Simulation summary

According to mBJ, Al2BGaN4 in P1 (remark: doubtful: the cells may differ in a second way, such as a distortion that only some of them made, so their differences needn't come from the stated change) has a mh* (harmonic average over directions) of 2.286 m_e.

According to PET-OMat-S (machine-learned potential), Ag2BaHfTe4 in Cmm2 (at 4 GPa) has a volume per atom of 31 Å³ per atom.

When unstrained HfO2 (monoclinic, P21/c) is measured, the band gap is 6.0 eV (approximate). At the HSE06@PBE level, ferroelectric orthorhombic hafnium oxide (+0.8% uniaxial strain along [010]) shows a calculated bandgap energy of 6.3 eV.

At the mBJ level, As2MgO8Si in Amm2 (+2% uniaxial strain along [010]) (remark: doubtful) shows a mh* (harmonic average over directions) of 3.528 m_e.

According to LAK, vanadium dioxide in P4_2/mnm (on the lattice of SnO2) has a largest single-site spin moment (m_max) of 1.176 Bohr magnetons.

According to WC, wurtzite BeTe in P63mc has a ΔE relative to the ZB phase of 4.55 meV/atom.

At the r2SCAN meta-GGA level, C3Ta2V in Immm shows a density of states N(E) averaged over approximately EF ± 0.2 eV of 0.413 states/eV per atom.

According to DFT-LDA, HFeS2 in Cmcm (remark: doubtful) has a density of states N(E) averaged over approximately EF ± 0.2 eV of 0.731 states/eV per atom.

According to DFT (PBEsol), NaPSeTe in P3m1 (remark: without LO-TO splitting) has a highest Γ-point phonon frequency of 382 cm^-1.

According to DFT (PBEsol), CuMnSe7V2 in C2 (on the lattice of CuMnV2S7) has a density of states N(E) averaged over approximately EF ± 0.4 eV of 0.622 states/eV per atom, a near-EF spin polarization of 6.52 % and a largest single-site spin moment (m_max) of 2.839 Bohr magnetons.

At the HSE06 hybrid DFT level, Al3As3GaIn2P3 in Cm shows a calculated direct band gap of 2.167 eV.

At the optB88-vdW level, B20 osmium monosilicide shows a lowest optical-branch frequency at the BZ center (negative for an imaginary mode) of 125.6 cm^-1.

As measured, CuS3Ta (Pnma) has an optical gap of 1.0 eV (roughly, at an unstated temperature, by diffuse reflectance, on a powder). According to PBE0, CuS3Ta in Pnma (+2.4% biaxial strain in the (001) plane, other dimensions held) has a calculated bandgap energy of 2.0 eV.

At the DFT (PBEsol) level, Al2GaN4Sc in P-42m (-0.8% biaxial strain in the (001) plane) shows a strain perpendicular to the (001) plane of 0.970 %.

According to DFT (PBE), B2GaInN4 in P-42m has a crystal density of 5.787 g/cm3, a mean nearest-neighbour distance of 1.758 Å, a lattice constant a of 4.100 Å, a unit-cell edge length c of 4.475 Å and a mean B-site bond distance (CN = 4) of 1.670 Å.

When unstrained MgGeO3 (C2/c) is measured, the volume is 10.88 Å³/atom (293 K, diffraction). According to DFT-LDA, clinoenstatite-type magnesium metagermanate (+3.6% uniaxial strain along [001]) has a volume per atom of 11 Å³ per atom.

According to DFT (PBE), Co2CuNi3 in C2/m has a net magnetic moment μ of 0.8 μ_B/atom.

At the DFT-LDA level, ε-Cu3Sn in Pmmn (+2.4% biaxial strain in the (001) plane) shows a density of states N(E) averaged over approximately EF ± 0.2 eV of 0.242 states/eV per atom, a strain energy Es of 7.539 meV/atom and a half-trace of the in-plane stress tensor (compression negative) of 3.540 GPa.

At the PET-MAD-S 1.6 (machine-learned potential) level, Al4N3P in P-43m shows a bulk modulus B of 169 GPa.

At the DFT (PBE) level, Ag2AlCo in R-3m shows a volume per atom of 16 Å³ per atom.

At the PBE+D3(BJ) level, As2Ga4PSb in I-42m shows an E_form of -0.3 eV/atom.

According to HSE06@PBE, CdMgSe2 in P3m1 (P3m1 order with 12% unlike pairs) has a calculated bandgap energy of 1.7 eV.

According to HSE06 hybrid DFT, a freestanding sheet of HfS2Se2Sn has a calculated direct band gap of 0.973 eV.

According to HSE06@PBE, HfO5W in Pmn2_1 has a calculated bandgap energy of 2.3 eV.

In experiments on unstrained PbTiO3 (P4mm), the volume is 12.68 Å³/atom (298 K, diffraction). According to MACE-MPA-0+D3(BJ) (machine-learned potential), tetragonal lead titanate (+1.6% biaxial strain in the (001) plane) has a volume per atom of 13 Å³ per atom.

According to DFT (PBE), As2GaIn2Sb in I-4m2 (remark: without LO-TO splitting) has a highest Γ-point phonon frequency of 219 cm^-1.

At the EAM (force field) level, Fe2Ni3Pt3 in Pmmm shows a G_VRH of 52.01 GPa and an isotropic Young's modulus in the Voigt–Reuss–Hill (VRH) scheme of 143.3 GPa.

According to DFT-LDA, ZrHf2C3 in P-3m1 (on the lattice of ZrTa2C3) has a calculated bandgap energy of 0.0 eV.

According to DFT (PBEsol), HfS8SnZr2 in I-4 has a volume per atom of 20 Å³ per atom.

According to r2SCAN meta-GGA, CHf2Si in Pmmn (at 3 GPa) has a volume per atom of 15 Å³ per atom.

At the DFT (PBEsol) level, KLa2TaO6 in P21/c shows a volume per atom of 15 Å³ per atom.

According to DFT (PBEsol), C2MoZr in P4/mmm (on the lattice of TaMoC2) has a density of states N(E) averaged over approximately EF ± 0.2 eV of 0.385 states/eV per atom, a ⟨vF⟩ of 6.718 10⁵ m/s, a G_VRH of 222.4 GPa, an isotropic Young's modulus in the Voigt–Reuss–Hill (VRH) scheme of 557.3 GPa, a c11 of 651.1 GPa and a c12 of 344.9 GPa.